Calculated properties

Crystal & Symmetry & System & Functional & Remark & Result & experiment \\
\hline
ScInGaN$_3$ & P3m1, trigonal & - & DFT-LDA & doubtful: it includes the strain energy of another functional's geometry & formation enthalpy -1.05 eV atom⁻¹ & - \\
HfZrCN & P3m1, trigonal & - & DFT-LDA & - & formation enthalpy -1.46 eV atom⁻¹ & - \\
alpha-W & - & +1% isotropic strain within the (111) plane & DFT (PBEsol) & - & in-plane ρλ product 8.272 10⁻¹⁶ Ω m²; ρλ product along [001] 8.073 10⁻¹⁶ Ω m²; strain energy 5.300 meV/atom; average in-plane stress (tensile positive) 5.365 GPa & - \\
GaBAsSb & R3m, rhombohedral & +1.6% isotropic strain within the (0001) plane & DFT (PBEsol) & - & elastic stiffness coefficient c$_{33}$ 180.8 GPa; elastic stiffness coefficient c$_{44}$ 48.88 GPa; strain energy 5.639 meV/atom; average in-plane stress (tensile positive) 2.927 GPa; ν$_H$ 0.197; aggregate compressional wave velocity V$_P$ 5.180 km/s & - \\
CuAu-type InGaP$_2$ & - & +1% isotropic strain within the (001) plane & GW (G0W0 from PBE) & - & calculated minimum vertical band gap 1.565 eV & unstrained Ga0.5In0.5P (alloy, F-43m): band gap = 1.9 eV (298 K, direct, random alloy (disordered Ga/In)) \\
D022 NbAl$_3$ & - & - & r2SCAN meta-GGA & doubtful & electron-phonon resistivity at 300 K 21.8 μΩ cm & - \\
Ca2PI & R-3m & - & PET-OMat-S+D3(BJ) (machine-learned potential) & - & volume per atom 28.4 Å³/atom & volume = 29.75 Å³/atom (diffraction) \\
MgGeO3 & R-3c & - & DFT (PBEsol) & without LO-TO splitting & maximum zone-center phonon frequency (no LO-TO splitting) 772 1/cm & MgGeO3 (R-3): highest zone-centre phonon = 719 cm⁻¹ (powder, 293 K, Raman spectroscopy) \\
MgZn$_2$Se$_3$ & I$\bar{4}$m2, tetragonal & - & PET-OMAD-S (machine-learned potential) & - & formation enthalpy -0.84 eV atom⁻¹ & - \\
CaAl$_2$Si$_2$ & P$\bar{3}$m1, trigonal & - & r2SCAN meta-GGA & - & electronic density of states near the Fermi level (within about 0.2 eV) 0.091 states/eV per atom & - \\
GaAlP$_2$ & P$\bar{4}$m2, tetragonal & -2% isotropic strain within the (001) plane & GFN1-xTB (tight binding) & - & volume per atom 21.5 Å³/atom & - \\
rock-salt CaO & Fm$\bar{3}$m, cubic & - & DFT (PBEsol) & - & volume per atom 13.6 Å³/atom & volume = 13.92 Å³/atom (298 K, diffraction) \\
tetragonal Pt$_2$Si & - & +0.5% isotropic strain within the (001) plane & DFT-LDA & - & calculated band-gap energy 0.00 eV & - \\
Na & Im-3m & at 4 GPa & DFT (PBEsol) & - & electronic density of states near the Fermi level (within about 0.2 eV) 0.389 states/eV per atom; mean Fermi velocity ⟨v$_F$⟩ 11.38 10⁵ m/s; Hill shear modulus 4.88 GPa; Young's modulus E in the Hill approximation 13.58 GPa; elastic stiffness coefficient c$_{11}$ 22.79 GPa; elastic stiffness coefficient c$_{12}$ 19.93 GPa & Na (Im-3m) at ambient pressure: shear modulus = 2.1 GPa (Voigt-Reuss-Hill average of measured elastic constants), C12 = 6.2 GPa (single crystal, 298 K, adiabatic); Na (bcc, Im-3m) at ambient pressure: Young's modulus = 6.8 GPa, C11 = 7.69 GPa (single crystal, 299 K) \\
Au$_2$AgSn & P$\bar{6}$m2, hexagonal & - & DFT (PBEsol) & - & electronic density of states near the Fermi level (within about 0.2 eV) 0.509 states/eV per atom; mean Fermi velocity ⟨v$_F$⟩ 7.565 10⁵ m/s; elastic stiffness coefficient c$_{11}$ 88.30 GPa; elastic stiffness coefficient c$_{12}$ 102.6 GPa; elastic stiffness coefficient c$_{13}$ 89.26 GPa; elastic stiffness coefficient c$_{33}$ 148.4 GPa & - \\
MgCdS2 & P-4m2 & +1% biaxial strain in the (001) plane & PBEsol+D3 & - & volume per atom 23.1 Å³/atom & - \\